When ZnSnN2 (11-20) (space group P3m1) (thickness t = 3.4 Å) is calculated with RPBE, the computed VBM–CBM gap is 1.1 eV.
We ran MS2 on Au (111) (space group Fm-3m) (thickness t = 4.7 Å) and found that its computed VBM–CBM gap is 0.0 eV. In experiments on bulk Au (Fm-3m), the band gap is 0 eV (a metal, no gap).
We ran DFT-r2SCAN on MgO (space group Fm-3m) and found that its computed VBM–CBM gap is 5.7 eV. Measurements on MgO (Fm-3m) find a band gap of 7.8 eV.
We ran HSE06@PBE on rutile MgF2 and found that its computed VBM–CBM gap is 9.4 eV. Experimentally, it has a band gap of 12.4 eV (reflectance).
We ran HSEsol on Zn6As2PBr3 (space group P1) and found that its computed VBM–CBM gap is 1.1 eV.
We ran revPBE+D3(BJ) on L12 Mg3Sn (111) (thickness t = 10.3 Å) and found that its computed VBM–CBM gap is 0.0 eV.
When ε-Bi2O3 (001) (thickness t = 5.6 Å) is calculated with GLLB-SC, the computed VBM–CBM gap is 3.2 eV. As measured, bulk Bi2O3 (P21/c) has a band gap of 2.9 eV.
When ordered Hf0.5Ti0.5N (110) (space group P4/mmm) (thickness t = 8.8 Å) is calculated with RPBE, the computed VBM–CBM gap is 0.0 eV.
When tetragonal ZrO2 (100) (thickness t = 14.3 Å) is calculated with DFT-r2SCAN, the computed VBM–CBM gap is 4.0 eV. Experiment gives bulk ZrO2 (tetragonal, P42/nmc) a band gap of 5.8 eV.
When monoclinic InGaO3 (100) (thickness t = 19.4 Å) is calculated with DFT-PBE, the computed VBM–CBM gap is 1.5 eV. Experiment gives bulk InGaO3 (β-Ga2O3 type, C2/m) a band gap of 3.3 eV (approximate).
When Ga6AsP4N (space group P1) is calculated with LAK, the computed VBM–CBM gap is 0.8 eV.
We ran r2SCAN+rVV10+SOC on an atomically thin sheet of ReSTe (space group R3m) (N = 3 layers) and found that its computed VBM–CBM gap is 0.0 eV.
We ran DFT-PBE on rock-salt KCl (001) (space group Fm-3m) (thickness t = 18.7 Å) and found that its computed VBM–CBM gap is 5.2 eV. Experiment gives bulk KCl (rocksalt, Fm-3m) a band gap of 8.4 eV.
When Na2MgCl4 (100) (space group Pbam) (thickness t = 10.3 Å) is calculated with HSE06@PBE, the computed VBM–CBM gap is 5.2 eV.
When SnGe2SiO8 (space group P-1) is calculated with DFT-PBE, the computed VBM–CBM gap is 0.9 eV.
We ran DFT-PBEsol on Al2B2P3N (space group Pm) and found that its computed VBM–CBM gap is 0.0 eV.
We ran vdW-DF-cx on CdHgZn2S4 (11-20) (space group P3m1) (thickness t = 6.0 Å) and found that its computed VBM–CBM gap is 2.2 eV.
We ran PBE+D3(BJ) on SnZnSe2 (space group R3m) and found that its computed VBM–CBM gap is 0.5 eV.
When Li2SrNb2O7 (space group Cmcm) is calculated with RPBE, the computed VBM–CBM gap is 1.9 eV.
When GaAl2As3 (11-20) (space group P3m1) (thickness t = 4.0 Å) is calculated with DFT-r2SCAN, the computed VBM–CBM gap is 2.2 eV.
We ran DFT-PBEsol on ZrNF (001) (space group P21/c) (thickness t = 5.3 Å) and found that its computed VBM–CBM gap is 1.4 eV.
We ran DFT (LDA) on the (10-10) surface of W2Mo (space group P-3m1) (7.7 Å film) and found that its computed VBM–CBM gap is 0.0 eV.
When ZrTi2TaVN5 (space group Imm2) is calculated with SCAN, the computed VBM–CBM gap is 0.0 eV.
When the (111) surface of pyrite-type PtSb2 (space group Pa-3) (7.5 Å film) is calculated with DFT-PBEsol, the computed VBM–CBM gap is 0.0 eV. When bulk PtSb2 (pyrite, Pa-3) is measured, the band gap is 0.1 eV (indirect, optical absorption).
When Y2SiGeO7 (space group Cm) is calculated with GW (G0W0@PBE), the computed VBM–CBM gap is 6.7 eV.
We ran PBE+D4 on an atomically thin sheet of BO2N (space group Pmm2) (N = 2 layers) and found that its computed VBM–CBM gap is 0.0 eV.
When beta-InSe is calculated with r2SCANh+D4, the computed VBM–CBM gap is 1.3 eV. Experimentally, it has a band gap of 1.34 eV (as the energy of the lowest free exciton, at 17 K, by optical absorption, on a single crystal).
We ran PBEsol+D3 on SnGeSi2C4 (space group Pm) and found that its computed VBM–CBM gap is 0.8 eV.
When the (11-20) surface of GaSe (space group P63/mmc) (13.4 Å film) is calculated with PW91, the computed VBM–CBM gap is 0.0 eV. Measurements on bulk GaSe (phase not stated) find a band gap of 2.13 eV.
We ran DFT-HSE06 on alpha-PbO2 (100) (thickness t = 5.1 Å) and found that its computed VBM–CBM gap is 1.7 eV. Measurements on bulk PbO2 (β, P42/mnm) find an optical gap of 1.7 eV.
We ran DFT-HSE06 on GeSc2Se2Te2 (010) (space group Imm2) (thickness t = 8.7 Å) and found that its computed VBM–CBM gap is 1.4 eV.
We ran HSEsol on α-V2O5 and found that its computed VBM–CBM gap is 3.2 eV. As measured, V2O5 (Pmmn) has a band gap of 2.34 eV.